First-principles data

compound; space group; case; theory; remark; result; experiment
intermetallic TaPtCoAl; P4mm, No. 99; -; PET-OMat-S (machine-learned potential); -; "polycrystalline shear modulus in the Voigt-Reuss-Hill approximation 100.2 GPa; VRH-averaged elastic modulus E 258.4 GPa; elastic stiffness c11 338.3 GPa; elastic stiffness c12 123.2 GPa; elastic stiffness c13 152.4 GPa; elastic stiffness c33 314.8 GPa"; -
Nb2Pt3; Immm; -; AM05; -; E_form -0.66 eV per atom; -
Br3 Cl1 F4 Rb2 Sc2; I4mm, No. 107; -; AM05; -; calculated energy band gap 3.52 eV; -
intermetallic CaLaPtCu; P3m1, No. 156; -; HSE03+SOC; -; "average DOS within approximately ±0.2 eV of the Fermi level 0.440 states/eV per atom; ⟨vF⟩ 4.123 10⁵ m/s"; -
K3 P1 S3; R3m, No. 160; -; TPSS; -; calculated energy band gap 2.98 eV; -
ScCu2YO4 (scandium copper yttrium oxide); P-3m1, No. 164; -; rev-vdW-DF2; -; CBM effective mass 1.00 m₀; -
MgGa2SnAs4; I-42m; -; LDA; doubtful: the gap is so narrow that the bands may be inverted; reciprocal of the direction-averaged inverse hole effective mass 0.058 m₀; -
BaAgAl2; R-3m; -; PBEsol; -; average volume per atom 25.9 Å³/atom; -
NiAl3; C2/m; -1% uniaxial strain along [100]; PBEsol; without LO-TO splitting; highest optical phonon frequency at Γ 397 cm-1; -
As1 Ca3 Cl1 Mg1 Se2; Immm, No. 71; -; PBEsol; -; E_form -1.67 eV per atom; -
intermetallic Sc4HfNbCo6; I4/mmm, No. 139; -; SevenNet-0 (machine-learned potential); -; "elastic stiffness c44 12.38 GPa; VRH Poisson's ratio 0.430; polycrystalline P-wave velocity 4.576 km s⁻¹; transverse wave speed cT in a polycrystalline solid 1.606 km s⁻¹; θD from elastic constants 219.5 K"; -
MgAs2O4; C2/m; -; MACE-MPA-0 (machine-learned potential); -; E_form -1.71 eV per atom; -
Cs2KInBr3Cl; Pm; -; HSE06; doubtful: it includes the strain energy of another functional's geometry; alloy formation enthalpy from the P2/m parent compounds Cs2KInBr4 and Cs2KInCl4 1.361 meV atom⁻¹; -
intermetallic TaVWRu; P4mm, No. 99; -3% strain applied along the [110] axis; r2SCAN+D3(BJ); -; average volume per atom 14.8 Å³/atom; -
Al4CO4 (aluminium tetraoxycarbide); Cmc21, No. 36; -; r2SCAN+D3(BJ)-ATM; -; "lowest Γ-point phonon frequency excluding acoustic modes (imaginary reported as negative) 158.1 cm-1; average ε∞ 3.141; static refractive index n(0) averaged over directions 1.772"; Al4CO4 (orthorhombic): refractive index 2.01 (at 589 nm, greatest principal value)
MnHgS2 (manganese mercury sulfide); Pmc21, No. 26; -; PBEsol; not the ground state; average volume per atom 23.0 Å³/atom; -
intermetallic TaRh2Al; P4/mmm, No. 123; -; r2SCAN; -; E_form -0.86 eV per atom; -
Cu2Te; P43212; -; vdW-DF3-opt1; -; average volume per atom 18.6 Å³/atom; -
As1 In3 Sb2; P3m1, No. 156; same cell size and shape as In3PSb2; r2SCAN; -; "average nearest-neighbor distance 2.714 Å; mean distance d_avg of the 4 nearest atoms from the As site 2.682 Å"; -
intermetallic Au3Cd2; I4/mmm, No. 139; same cell size and shape as Au3Ag2; r2SCAN; without LO-TO splitting; highest optical phonon frequency at Γ 152 cm-1; -
TiTe (titanium(II) telluride); Pnma, No. 62; -; PBEsol; -; average volume per atom 20.6 Å³/atom; TiTe (P63/mmc): volume 20.34 Å³/atom (diffraction)
HfNbC (hafnium niobium carbide); R3m, No. 160; same cell size and shape as TiNbC; r2SCAN; -; "ab-plane ρ × λ 11.06 10⁻¹⁶ Ω m²; product of resistivity and electron mean free path along the c direction 8.180 10⁻¹⁶ Ω m²"; -
Al4 Bi1 N1 P2; Pmm2, No. 25; -; PBEsol; -; E_form -0.34 eV per atom; -
HfNi2Si2 (hafnium nickel silicide); I4/mmm, No. 139; at 15 GPa; LDA; -; average DOS within approximately ±0.2 eV of the Fermi level 0.507 states/eV per atom; -